First-principles data

Task: estimate the MACE-MPA-0 (machine-learned potential) result for HfGeSi2O8 (#6).
Answer: lowest optical phonon at the zone centre (negative if imaginary) 131.1 cm⁻¹

Q: What does PET-MAD-S 1.6 (machine-learned potential) give for trigonal BaSi2 (P-3m1) (-3% biaxial strain in the (0001) plane)?
A: The volume is 25 Å³/atom.
Measurements on unstrained BaSi2 (P-3m1) find a volume of 25.20 Å³/atom (diffraction).

Q: What does PBEsol give for TiMoCSn (Pmm2) (at 6 GPa)?
A: The longest distance from Mo to its first shell of neighbours is 1.956 Å and the change in volume is -5.431 %.

Q: What does PBEsol give for the cobalt copper antimonide Co3Cu3Sb2 (#99)?
A: The density is 9.688 g/cm³, the mean distance to the nearest neighbour is 2.595 Å, the lattice constant a is 3.740 Å, the lattice constant c is 7.487 Å and the mean distance from the Cu site to its 12 nearest neighbours is 2.671 Å.

Task: estimate the PBE+U result for the lithium chromium manganese oxide Li5Cr4MnO10 (#166).
Answer: formation energy -2.3 eV/atom

Q: What does PBE0@PBE give for CuPt-ordered Ga2PAs (#160) (+1% uniaxial deformation along [11-20])?
A: The calculated smallest direct gap is 2.043 eV.
Experimentally, GaP0.5As0.5 (alloy, F-43m) has a smallest direct gap of 2.04 eV (polycrystal, 1e+17 carriers per cm³, 300 K, electroreflectance).

Task: estimate the HSE06 result for Cd4SSeTe2 (Pm) (at 1 GPa).
Answer: calculated smallest direct gap 1.058 eV

Q: What does PBE give for Nb3Ta3As2P4 (#8) ((001) biaxial strain, ε∥ = -3%, ε⊥ = 0)?
A: The mean distance to the nearest neighbour is 2.500 Å, the shortest distance from P to its first shell of neighbours is 2.473 Å and the longest distance from P to its first shell of neighbours is 2.529 Å.

Task: estimate the vdW-DF result for the Au-Zn compound AuZn (#194) (using the AuSn cell parameters).
Answer: density of states within about 0.2 eV of the Fermi level 0.231 states/eV per atom

Task: estimate the vdW-DF2 result for the magnesium copper oxide MgCu3O4 (#215).
Answer: density of states within about 0.2 eV of the Fermi level 1.091 states/eV per atom and largest spin moment on one atom 0.002 μB

Task: estimate the PBE+U result for the sodium gold cobalt oxide Na4AuCoO5 (#63).
Answer: lattice constant a 9.593 Å, lattice constant b 5.853 Å and lattice constant c 10.59 Å

Task: estimate the rev-vdW-DF2 result for the vanadium rhenium sulfide VReS4 (#187).
Answer: formation energy -0.7 eV/atom

Q: What does PBE give for SiGe (#156) ((0001) biaxial strain, ε∥ = +1.6%, ε⊥ = 0)?
A: The mean distance to the nearest neighbour is 2.430 Å, the shortest distance from Ge to its first shell of neighbours is 2.438 Å and the longest distance from Ge to its first shell of neighbours is 2.517 Å.

Task: estimate the r2SCAN result for TlAs (Pm-3m).
Answer: density of states within about 0.2 eV of the Fermi level 0.628 states/eV per atom

Task: estimate the PET-OMat-S (machine-learned potential) result for the zirconium titanium tantalum nitride ZrTiTaN3 (#156).
Answer: elastic constant C44 171.4 GPa

Task: estimate the PET-OMat-S (machine-learned potential) result for the iridium niobium molybdenum oxide Ir2NbMoO8 (#6).
Answer: lowest optical phonon at the zone centre (negative if imaginary) -79.66 cm⁻¹